At the GGA-PBEsol level, Mo4Y2O15 (P21/c, #14) shows a ΔHf of -2.46 eV per atom.
In the lab, KTaO3 (Pm-3m) shows a = 3.986 Å (perovskite). According to PBE+D3, KTaO3 (Pm-3m) has an a of 4.004 Å.
As measured, Be2C (Fm-3m) has a = 4.343 Å (X-ray powder diffraction). According to r²SCAN+rVV10, diberyllium carbide (Be2C) (Fm-3m, #225) has an a of 4.318 Å.
According to revPBE+D3, CaIrO3 (Cmcm) has an isotropic shear modulus of 77.2 GPa, an orientation-averaged Young's modulus of 201 GPa, a ν_iso of 0.299, an elastic stiffness coefficient c11 of 381 GPa, an elastic stiffness coefficient c12 of 95.1 GPa and an elastic stiffness coefficient c13 of 72.0 GPa.
Experimentally, FeO (Fm-3m) has a formation enthalpy of -266 kJ/mol (NaCl type). At the BEEF-vdW level, B1 iron monoxide shows a ΔHf of -0.95 eV per atom.
At the optB86b-vdW level, hexagonal AlCe3 shows a magnetization M of 0.42 μB per atom.
At the HSE06+D3 level, titanium trisulphide (TiS3) (P21/m, #11) shows a frequency of the highest optical mode at Γ with LO–TO splitting of 589 cm-1.
Experiment gives RhSb3 (Im-3) a formation enthalpy of -135.2 kJ/mol, or -0.3503 eV/atom (powder, high-temperature direct synthesis calorimetry). At the GGA-PBE level, rhodium triantimonide (RhSb3) (Im-3, #204) shows a ΔHf of -0.38 eV per atom.
In experiments on KMo3O9 (C2/m), the volume is 13.59 Å³/atom (diffraction). According to GGA-PBE, red bronze KMo3O9 (C2/m) has a V/N of 14.8 A^3/atom.
Experimentally, InHg7S6Cl5 (P-1) has a volume of 25.02 Å³/atom (293 K, diffraction). At the optB86b-vdW level, InHg7S6Cl5 (P-1, #2) shows a V/N of 25.6 A^3/atom.
According to vdW-DF2, Cu3Bi6S10I (Pnma, #62) (remark: it relaxed far from the starting structure) has a calculated lowest direct bandgap of 0.91 eV.
At the vdW-DF-cx level, honeycomb sodium iridate shows a magnetization M of 0.17 μB per atom.